DFT results

According to PBEsol, the (111) surface of L12 Ni3Fe (Pm-3m) (6.0 Å film) has an E_vac − E_F of 5.2 eV. According to PBEsol, a (101̄0)-oriented surface of RuIr₂NiAl₄ (No. 166) (3.6 Å film) has an E_vac − E_F of 4.7 eV. At the PBEsol level, a film, in (101) orientation, of CuO (about 10 Å thick, with S for the outermost O) shows an E_vac − E_F of 5.1 eV. At the revPBE+SOC level, a (100)-oriented surface of Al₃Sn (No. 139) (4.3 Å film) shows an E_vac − E_F of 4.3 eV. At the PBE level, a (101̄0)-oriented surface of 1T-PtTe₂ (7.0 Å film) shows an E_vac − E_F of 4.4 eV. Measurements on PtTe2 (1T, P-3m1) find a work function of 4.65 eV (single crystal, (001) face, ultraviolet photoelectron spectroscopy). At the r2SCAN level, a (100)-oriented surface of MoRuGe₂ (No. 4) (4.9 Å film) shows an E_vac − E_F of 4.4 eV. At the PBEsol level, a sheet of NiP2SnSe6 (C2) (1 layer) (remark: doubtful) shows an E_vac − E_F of 5.0 eV. According to r2SCAN, a (110)-oriented surface of ZrTi₃VN₅ (No. 107) (6.5 Å film) (remark: doubtful) has an E_vac − E_F of 2.9 eV. According to PBEsol, the (110) surface of Cu (Fm-3m) (6.3 Å film) has an E_vac − E_F of 4.5 eV. Experimentally, the (110) surface of Cu (Fm-3m) has a work function of 4.48 eV (single crystal, (110) face, photoelectric yield). According to PBE+D3(BJ), a 2D form of BiTaS₄ (No. 8) (2 layers) (remark: doubtful: the cells may differ in a second way, such as a distortion that only some of them made, so their differences needn't come from the stated change) has an E_vac − E_F of 6.2 eV. At the PBE+D3(BJ) level, a (100)-oriented surface of CaAg (No. 63) (6.2 Å film) shows an E_vac − E_F of 3.2 eV. At the LDA level, the (100) surface of WGeSi (I4mm) (4.9 Å film) shows an E_vac − E_F of 5.0 eV. According to PBE, a film, in (001) orientation, of NiGe (about 9 Å thick, with Al for the outermost Ge) has an E_vac − E_F of 4.0 eV. According to PBE+D3(BJ), a 2D form of HfSeTe (No. 156) (1 layer) has an E_vac − E_F of 4.8 eV. According to PBE, the (11-20) surface of Be2Co4GaGe (R-3m) (9.6 Å film) has an E_vac − E_F of 4.6 eV. At the optB88-vdW level, a (010)-oriented surface of Ti₃MoN₂ (No. 44) (8.3 Å film) shows an E_vac − E_F of 3.7 eV. At the r2SCAN level, the (010) surface of Co4HfZrSi4 (C2/m) (5.5 Å film) shows an E_vac − E_F of 4.5 eV. According to PBEsol, a (112̄0)-oriented surface of AuAgIn (No. 160) (6.2 Å film) has an E_vac − E_F of 4.4 eV. According to PBE+D3(BJ), a 2D form of VSSe (No. 156) (2 layers) has an E_vac − E_F of 4.9 eV. At the PBEsol level, the (10-10) surface of Li6AgZn (R-3m) (5.2 Å film) shows an E_vac − E_F of 3.0 eV. According to PBEsol, a (010)-oriented surface of ZrTiNbN₃ (No. 44) (4.4 Å film) has an E_vac − E_F of 2.8 eV. At the PBEsol level, the (111) surface of CaCd3 (Pm-3m) (10.5 Å film) shows an E_vac − E_F of 3.4 eV. According to PBE, a (101)-oriented surface of Zr₂Ni (No. 140) (10.0 Å film) has an E_vac − E_F of 2.9 eV. At the PBE+D3(BJ) level, the (11-20) surface of SnSi4C3Ge2 (P3m1) (5.2 Å film) shows an E_vac − E_F of 4.7 eV. At the PBEsol level, the (100) surface of rutile VO2 (P42/mnm) (6.8 Å film) shows an E_vac − E_F of 5.7 eV. As measured, VO2 (P21/c) has a work function of 4.81 eV. According to LDA, a film, in (010) orientation, of TiGeSi (about 8 Å thick (on the ordered crystal's own axes), with Sn for the outermost Ge) has an E_vac − E_F of 4.7 eV. According to PBEsol, a (010)-oriented surface of TaNbP₂ (No. 7) (4.7 Å film) has an E_vac − E_F of 4.7 eV. According to PBEsol, a film, in (0001) orientation, of Pb (about 15 Å thick) has an E_vac − E_F of 3.6 eV. At the PBE level, the (100) surface of LuNi2B2C (I4/mmm) (6.9 Å film) shows an E_vac − E_F of 4.3 eV. At the r2SCAN level, a (101̄0)-oriented surface of MoN (No. 194) (5.0 Å film) shows an E_vac − E_F of 4.5 eV. Experimentally, MoN (phase not stated) has a work function of 5.33 eV (capacitor top electrode material). According to PBEsol, the (110) surface of Fe2CoPd (P4/mmm) (5.7 Å film) has an E_vac − E_F of 4.9 eV. According to PBEsol, a film, in (110) orientation, of Co₂Pd (about 7 Å thick ({100} on the underlying cubic axes)) has an E_vac − E_F of 4.9 eV.